First-principles data

crystal	symmetry	functional	volume [Å³ per atom]	measured
Rb8In27Sb19	R3m	r²SCAN+rVV10	33.6	-
YPb3	Pm-3m	r2SCAN meta-GGA	28.7	volume = 28.05 Å³/atom (diffraction)
ordered Na2Ga0.5Al0.5TaO5	Pmc2_1	r2SCAN meta-GGA	12.1	-
Zr3NbPd2N	Fd-3m	DFT (PBEsol)	16.3	-
AlBiCd2Cl4	I4_1/amd	r2SCAN meta-GGA	33.7	-
N2OSnZn2	I-4m2	r2SCAN meta-GGA	12.9	-
BaHg2As2	Pnma	r2SCAN meta-GGA	27.5	-
GaNOZn	P3m1	HSEsol	11.3	-
Be2TeO5	C2/c	r2SCAN meta-GGA	9.8	-
FeSi3	P21/m	r2SCAN meta-GGA	13.6	-
cubic double perovskite AlO6Sr2Ta	-	r2SCAN meta-GGA	11.8	-
AgCu2Sc3Se6	P31m	r2SCAN meta-GGA	21.9	-
CoFeNi4	C2/m	r2SCAN meta-GGA	10.7	-
F2O8Ta3Tl	Cmmm	HSE06 hybrid DFT	13.8	-
GaO3Si	P-31m	r2SCAN meta-GGA	11.4	-
As2Be3Po2Si	P-4m2	r²SCAN+rVV10	21.6	-
CoFe3Ta2	P6_3/mmc	r2SCAN meta-GGA	13.3	-
LiO3V	Pbcn	r2SCAN meta-GGA	11.8	-
Cu2S4W	P-42c	r²SCANh	22.9	-
Ca2CoH6	Fm-3m	r2SCAN meta-GGA	9.4	-
GaInO3	R-3	r2SCAN meta-GGA	11.1	GaInO3 (P63/mmc): volume = 11.42 Å³/atom (diffraction)
As4S3	R3	r²SCAN+rVV10	28.7	As4S3 (Pnma): volume = 26.28 Å³/atom (diffraction)
Ca8Mg2NiPt	P422	r2SCAN meta-GGA	30.8	-
Cl2FGaO3S	Cm	r²SCAN+rVV10	19.8	-